{"formula": "Ca3SiO", "sg": "Imma", "experimental value": "band gap = 0.87 eV (powder, diffuse reflectance)", "xc": "r²SCAN+rVV10+SOC", "calculated widest gap in the density of states around E_F [eV]": 0.252, "calculated HOMO-LUMO gap [eV]": 0.252}
{"formula": "CdGe2O5", "sg": "P-1, triclinic", "case": "Cu_{Cd} center, 1 in 4", "xc": "HSE06", "calculated widest gap in the density of states around E_F [eV]": 3.645, "calculated HOMO-LUMO gap [eV]": 3.645, "net μ_spin per cell [μ_B]": 1, "highest spin magnetic moment among all atomic sites [μ_B]": 0.783}
{"formula": "Ge9Si5", "sg": "Cm", "case": "neutral Si-on-Ge antisite (site 8 of 9), 42-atom cell", "xc": "GGA-PBEsol", "calculated widest gap in the density of states around E_F [eV]": 0.409, "calculated HOMO-LUMO gap [eV]": 0.409}
{"formula": "InAlI4", "sg": "P21/m", "case": "neutral Al-on-In antisite, 24-atom cell", "xc": "HSE06", "calculated widest gap in the density of states around E_F [eV]": 3.342, "calculated HOMO-LUMO gap [eV]": 3.342}
{"formula": "copper(I) tetrathiophosphate (Cu3PS4)", "sg": "Pmn21, orthorhombic", "case": "Se_{S} center (site 1 of 3), 1 in 16", "xc": "r²SCANh", "calculated widest gap in the density of states around E_F [eV]": 1.972, "calculated HOMO-LUMO gap [eV]": 1.972}
{"formula": "Ba2CaSnSe4", "sg": "P2/m", "case": "Bi substituting for Se (next to 3 Ba, 1 Ca and 2 Sn), 1 in 16", "xc": "HSE06", "calculated widest gap in the density of states around E_F [eV]": 1.363, "calculated HOMO-LUMO gap [eV]": 0.372, "net μ_spin per cell [μ_B]": 1, "highest spin magnetic moment among all atomic sites [μ_B]": 0.246}
{"formula": "YSeF", "sg": "P-6m2", "case": "La substituting for Y, 1 in 8", "xc": "r²SCAN", "calculated widest gap in the density of states around E_F [eV]": 1.854, "calculated HOMO-LUMO gap [eV]": 1.854}
{"formula": "SrZnO2", "sg": "P3121", "case": "P substituting for O, 1 in 18", "experimental value": "SrZnO2 (Pnma): band gap = 3.95 eV (nanostructure, optical absorption edge)", "xc": "DD-RSH-CAM", "remark": "doubtful", "calculated widest gap in the density of states around E_F [eV]": 2.811}
{"formula": "Ba3SiO", "sg": "Pnma", "case": "neutral Si vacancy, 40-atom cell", "experimental value": "undoped Ba3SiO (orthorhombic inverse perovskite, Pnma): band gap = 0.62 eV (ceramic, 300 K, diffuse reflectance)", "xc": "r²SCAN+D3(BJ)-ATM", "calculated widest gap in the density of states around E_F [eV]": 0.434, "calculated HOMO-LUMO gap [eV]": 0.000}
{"formula": "InGaN2", "sg": "Cc", "case": "Cd substituting for In (site 1 of 2), 1 in 12", "experimental value": "In0.5Ga0.5N (alloy, wurtzite, P63mc): band gap = 1.75 eV (film, 295 K, optical absorption)", "xc": "rev-vdW-DF2", "calculated widest gap in the density of states around E_F [eV]": 0.426, "calculated HOMO-LUMO gap [eV]": 0.000}
{"formula": "In3GaAl2As6", "sg": "Cm", "case": "Ge substituting for In (site 2 of 3), 1 in 9", "xc": "HSE06", "calculated widest gap in the density of states around E_F [eV]": 0.870, "calculated HOMO-LUMO gap [eV]": 0.000}
{"formula": "Ba2SrCaTe4", "sg": "P2/m, monoclinic", "case": "As_{Te} center (next to 3 Ba, 2 Ca and 1 Sr), 4.17% As", "xc": "HSE06", "calculated widest gap in the density of states around E_F [eV]": 1.140, "calculated HOMO-LUMO gap [eV]": 0.945, "net μ_spin per cell [μ_B]": 1, "highest spin magnetic moment among all atomic sites [μ_B]": 0.615}
{"formula": "Ga4P2AsSb", "sg": "Pm", "case": "neutral Sb-on-As antisite, 32-atom cell", "xc": "Hartree-Fock", "calculated widest gap in the density of states around E_F [eV]": 6.499, "calculated HOMO-LUMO gap [eV]": 6.499}
{"formula": "Cd4Zn2S5Te", "sg": "P1, triclinic", "case": "Sb_{S} center (site 5 of 5), 1 in 10", "xc": "r²SCAN", "remark": "doubtful", "calculated widest gap in the density of states around E_F [eV]": 0.592}
{"formula": "InGa4AlP6", "sg": "Pmm2, orthorhombic", "xc": "SCAN+rVV10", "calculated widest gap in the density of states around E_F [eV]": 1.735, "calculated HOMO-LUMO gap [eV]": 1.735}
{"formula": "BeZnTe2", "sg": "P3m1, trigonal", "case": "Ga_{Zn} center, 1 in 9", "xc": "r²SCAN", "calculated widest gap in the density of states around E_F [eV]": 1.348, "calculated HOMO-LUMO gap [eV]": 0.000}